First-principles data

Task: estimate the Boltzmann equation in the hybrid HSE06 result for cubic Co4 Cu1 In1 Te8 (F-43m, no. 216) (remark: k-mesh untested).
Answer: HSE06 Boltzmann-transport lattice thermal conductivity anisotropy (highest/lowest direction) at 300 K 1.00, HSE06 Boltzmann-transport lattice thermal conductivity κl along the poorest-conducting direction at 300 K 6.62 W/(m·K) and κl,avg (HSE06, T = 300 K) 6.62 W/(m·K)

Task: estimate the r2SCAN meta-GGA result for hcp zirconium(10-10) surface.
Answer: work function φ 3.75 eV
Experimentally, Zr (P63/mmc) has a work function of 4.05 eV (photoelectric measurement).

Task: estimate the r2SCAN+rVV10 result for famatinite (Cu3SbS4).
Answer: volume 19.1 Å³/atom
Experimentally, Cu3SbS4 (I-42m) has a volume of 19.49 Å³/atom (diffraction).

Task: estimate the r2SCAN+rVV10, for the best-conducting or the mean polarisation result for monoclinic Au2 Se2 Te1 (C2/m, no. 12).
Answer: ħω_p of the lowest plasmon (most conductive polarisation or polarisation average) 13.99 eV

Task: estimate the the Boltzmann equation for a metal (r2SCAN, scaled by Ziman's formula, with PBEsol's spin-orbit correction) result for rhombohedral Ru1 Ta4 (R-3m, no. 166) (spin-orbit: if heavy).
Answer: phonon contribution to the resistivity at 77 K from Ziman's formula with the r2SCAN functional and any spin-orbit coupling (SOC) correction 2.04 uOhm cm

Q: What does r2SCAN+U give for monoclinic Cu2 Ge3 O8 (C2/m, no. 12)?
A: The net magnetization is 0.00 μB/atom.

Q: What does r2SCAN meta-GGA give for cubic Ir1 Ru1 Sc2(331) surface (Fm-3m, no. 225)?
A: The γ_surf is 2.34 J/m².

Q: What does r2SCAN meta-GGA give for cubic Fe3 Zr1(111) surface (Pm-3m, no. 221)?
A: The work function φ is 3.68 eV.